DFT results

With GGA-PBE, we obtain for MnSiP (No. 64) a cell length a of 9.812 angstrom, a b-axis length of 7.742 angstrom and a c lattice constant of 7.832 angstrom.

Calculations on Tl₂Ga₂SbBi₃ (No. 6) (-3.6% biaxial strain parallel to (001)) with GGA-PBEsol yield a cell length a of 4.289 angstrom, a b-axis length of 4.272 angstrom, a c lattice constant of 12.32 angstrom, a crystal density of 9.729 g/cm³, a mean NN distance of 2.963 angstrom and a shortest Ga–neighbor distance in the first coordination shell of 2.773 angstrom.

Calculations on TaTiC2 (P4/mmm) (at 15 GPa) with GGA-PBEsol yield a cell length a of 3.055 angstrom, a c lattice constant of 4.298 angstrom, a crystal density of 10.47 g/cm³, a mean NN distance of 2.149 angstrom, a shortest Ti–neighbor distance in the first coordination shell of 2.149 angstrom and a maximum distance from Ti to its first-shell neighbors of 2.160 angstrom.

Calculations on Sn₃Si₅ (No. 35) with GGA-PBEsol yield a cell length a of 8.186 angstrom, a b-axis length of 8.277 angstrom, a c lattice constant of 5.874 angstrom, a crystal density of 4.144 g/cm³, a mean NN distance of 2.471 angstrom and a shortest Si–neighbor distance in the first coordination shell of 2.407 angstrom.

Calculations on Hg₃SeTe₂ (No. 156) with GGA-PBEsol yield a cell length a of 4.518 angstrom, a c lattice constant of 22.11 angstrom, a crystal density of 7.952 g/cm³ and a mean NN distance of 2.735 angstrom.

With r²SCAN, we obtain for berlinite (AlPO₄) (-1.6% biaxial strain parallel to (11-20)) a cell length a of 4.900 angstrom, a c lattice constant of 10.79 angstrom, a crystal density of 2.678 g/cm³, a shortest Al–neighbor distance in the first coordination shell of 1.732 angstrom and a maximum distance from Al to its first-shell neighbors of 1.742 angstrom. In experiments on unstrained AlPO4 (P3121), the density is 2.57 g/cm³ (printed as specific gravity). In experiments on unstrained AlPO4 (berlinite, P3121), a = 4.943, c = 10.948 Å (293 K).

Calculations on Ca₃SbVO₇ (No. 107) with GGA-PBE yield a cell length a of 3.931 angstrom, a c lattice constant of 20.29 angstrom, a crystal density of 4.289 g/cm³ and a mean NN distance of 2.064 angstrom.

With GGA-PBEsol, we obtain for TiSi (No. 65) (-1.2% axial strain in the [001] direction) a cell length a of 3.625 angstrom, a b-axis length of 4.148 angstrom, a c lattice constant of 3.745 angstrom, a crystal density of 4.480 g/cm³, a mean NN distance of 2.606 angstrom and a shortest Si–neighbor distance in the first coordination shell of 2.606 angstrom. When unstrained TiSi (orthorhombic, Pnma) is measured, the density is 4.34 g/cm³ (printed as specific gravity).

With GGA-PBEsol, we obtain for Ti3NbN4 (R-3m) (+3% biaxial strain in the (0001) plane) a cell length a of 3.085 angstrom, a c lattice constant of 57.85 angstrom, a crystal density of 6.114 g/cm³, a mean NN distance of 2.140 angstrom, a shortest Nb–neighbor distance in the first coordination shell of 2.196 angstrom and a maximum distance from Nb to its first-shell neighbors of 2.201 angstrom.

Calculations on WMo₃N₄ (No. 12) (+3% axial strain in the [010] direction) with r²SCAN yield a cell length a of 12.33 angstrom, a b-axis length of 2.939 angstrom, a c lattice constant of 4.911 angstrom, a crystal density of 10.73 g/cm³, a mean NN distance of 2.165 angstrom and a shortest N–neighbor distance in the first coordination shell of 2.154 angstrom.

With GGA-PBEsol, we obtain for Rb₂N₂O₃Se₂S (No. 6) (+0.8% biaxial strain parallel to (001)) a cell length a of 5.710 angstrom, a b-axis length of 6.310 angstrom, a c lattice constant of 6.726 angstrom, a crystal density of 3.012 g/cm³, a mean NN distance of 1.769 angstrom and a shortest N–neighbor distance in the first coordination shell of 1.243 angstrom.

With GGA-PBE, we obtain for Nd₂Hf₂O₇ (No. 227) a cell length a of 10.70 angstrom, a crystal density of 8.214 g/cm³ and a mean NN distance of 2.154 angstrom. Experiment gives it a = 10.648 Å (pyrochlore) and a density of 8.38 g/cm³.

With PBE+D3(BJ), we obtain for Li₂P₃ (No. 12) a cell length a of 5.837 angstrom, a b-axis length of 15.16 angstrom, a c lattice constant of 4.403 angstrom, a crystal density of 1.982 g/cm³, a mean NN distance of 2.262 angstrom and a β (conventional cell) of 113.3 deg.

With r²SCAN, we obtain for CrB-type WB (under 20 GPa pressure) a cell length a of 3.111 angstrom, a b-axis length of 8.334 angstrom, a c lattice constant of 3.044 angstrom, a crystal density of 16.38 g/cm³, a mean NN distance of 2.059 angstrom and a shortest B–neighbor distance in the first coordination shell of 1.833 angstrom. Measurements on WB (oC8, Cmcm) find a = 3.19 Å (on the paper's own axes). Measurements on WB (β, Cmcm) at ambient pressure find a density of 16 g/cm³.

With GGA-PBE, we obtain for SiSn (No. 156) (+3% biaxial strain parallel to (0001)) a cell length a of 4.386 angstrom, a c lattice constant of 10.50 angstrom, a crystal density of 4.182 g/cm³, a mean NN distance of 2.616 angstrom, a shortest Si–neighbor distance in the first coordination shell of 2.602 angstrom and a maximum distance from Si to its first-shell neighbors of 2.670 angstrom.

Calculations on Zn₂SSe (No. 115) (+2.25% biaxial strain parallel to (001)) with r²SCAN yield a cell length a of 3.992 angstrom, a c lattice constant of 5.383 angstrom, a crystal density of 4.680 g/cm³, a mean NN distance of 2.388 angstrom, a shortest Se–neighbor distance in the first coordination shell of 2.447 angstrom and a maximum distance from Se to its first-shell neighbors of 2.447 angstrom.

With GGA-PBE, we obtain for K₆TaNbSe₁₆ (No. 5) a cell length a of 13.43 angstrom, a b-axis length of 8.593 angstrom, a c lattice constant of 13.43 angstrom, a crystal density of 3.862 g/cm³, a mean NN distance of 2.653 angstrom and a β (conventional cell) of 100.5 deg.

With GGA-PBE, we obtain for K2ZnZrO4 (F-43m) (at 6 GPa) a cell length a of 8.710 angstrom, a crystal density of 3.004 g/cm³, a mean NN distance of 2.305 angstrom, a shortest O–neighbor distance in the first coordination shell of 1.861 angstrom, a maximum distance from O to its first-shell neighbors of 1.911 angstrom and a ΔV/V_0 of -7.919 %.

With GGA-PBEsol, we obtain for W2C (Pbcn) a cell length a of 4.713 angstrom, a b-axis length of 6.043 angstrom, a c lattice constant of 5.182 angstrom, a crystal density of 17.09 g/cm³, a mean NN distance of 2.097 angstrom and a shortest interatomic distance involving W of 2.097 angstrom. In the lab, W2C (Pbcn) shows a = 4.719, b = 6.017, c = 5.181 Å (single crystal, single-crystal X-ray diffraction, on the paper's own axes). In the lab, W2C (close-packed hexagonal, P63/mmc) shows a density of 17.2 g/cm³.

With GGA-PBEsol, we obtain for InAlPAs (No. 160) (+1% biaxial strain parallel to (10-10)) a cell length a of 4.063 angstrom, a c lattice constant of 20.30 angstrom, a crystal density of 4.217 g/cm³, a mean NN distance of 2.480 angstrom, a shortest As–neighbor distance in the first coordination shell of 2.461 angstrom and a maximum distance from As to its first-shell neighbors of 2.577 angstrom.

Calculations on GeSb2S4 (R-3m) (+0.5% biaxial strain in the (0001) plane) with r²SCAN+rVV10 yield a cell length a of 3.468 angstrom, a c lattice constant of 45.84 angstrom, a crystal density of 4.636 g/cm³, a mean NN distance of 2.527 angstrom, a shortest Ge–neighbor distance in the first coordination shell of 2.426 angstrom and a maximum distance from Ge to its first-shell neighbors of 2.426 angstrom.

Calculations on BaLaMn2O6 (P4/mmm) (spins alternating (001) planes) with GGA-PBE yield a cell length a of 3.973 angstrom, a c lattice constant of 7.719 angstrom, a crystal density of 6.571 g/cm³ and a mean NN distance of 2.113 angstrom.

Calculations on Hf2ZrS2Se4 (Cm) (at 4 GPa) with r²SCAN+D3(BJ) yield a cell length a of 13.16 angstrom, a b-axis length of 3.656 angstrom, a c lattice constant of 8.550 angstrom, a crystal density of 6.881 g/cm³, a mean NN distance of 2.570 angstrom and a shortest Zr–neighbor distance in the first coordination shell of 2.533 angstrom.

With GGA-PBEsol, we obtain for HfPtSi (No. 62) (-1% biaxial strain parallel to (001)) a cell length a of 6.460 angstrom, a b-axis length of 3.826 angstrom, a c lattice constant of 7.552 angstrom, a crystal density of 14.29 g/cm³, a mean NN distance of 2.541 angstrom and a shortest Hf–neighbor distance in the first coordination shell of 2.699 angstrom. In experiments on HfPtSi (Pnma), a = 6.549, b = 3.883, c = 7.506 Å (powder XRD, on the paper's own axes).